DFT results

* GeP (space group #12): HSE06@PBE calculated band gap 0.74 eV; vs observed: band gap = 0.9 eV
* SnGeSi2O8 (space group #71): HSE06@PBE calculated band gap 4.40 eV
* CsAlO2 (space group #227): GGA-PBE calculated band gap 4.27 eV
* InGaAl2N4 (space group #8), (010) facet, 8.1 Å thick film: LDA calculated band gap 1.49 eV
* GeSb2Se2Te2 (space group #160), nanosheet, thickness 1 layer: rVV10 calculated band gap 0.37 eV
* ZrS2 (space group #164), nanosheet, 2-layer slab: HSE06@PBE calculated band gap 2.00 eV; vs observed: bulk ZrS2 (P-3m1): band gap = 1.82 eV
* CdCl2 (space group #166), nanosheet, thickness 1 layer: PBEsol+D3 calculated band gap 4.21 eV; vs observed: bulk CdCl2 (R-3m): band gap = 6.4 eV (single crystal, near-normal-incidence reflectance)
* Ga2AlAs3 (space group Imm2): HSE06@PBE calculated band gap 1.71 eV
* Si2GeSn (space group #51): GGA-PBE calculated band gap 0.00 eV
* galena (PbS) (space group #225): revPBE calculated band gap 0.56 eV; vs observed: band gap = 0.41 eV (cubic, 298 K)
* Pt3Se2S4, nanosheet: HSE06@PBE calculated band gap 2.33 eV
* alpha-SnSe (space group Pnma), sheet, 2 layers: rev-vdW-DF2 calculated band gap 0.84 eV; vs observed: SnSe (alpha phase monolayer, staggered black-phosphorus type, Pnma): band gap = 2.12 eV (monolayer, film, 4.2 K, scanning tunneling spectroscopy)